LAK predicts that AlPd2 (#62) has a heat of formation of -0.7 eV per atom.
HSE06 predicts that InNaTe2 (#140) has a heat of formation of -0.7 eV per atom.
G0W0@HSE06 gives Ga4Pb4GeS12 (#114) (with r2SCAN cell and atomic positions) a computed smallest direct gap of 3.73 eV. Measurements on it find a band gap of 2.35 eV (optical spectrum).
HSE06+D3 predicts that α-lithium iridate (#12) has a cell volume per atom of 9 Å3/atom.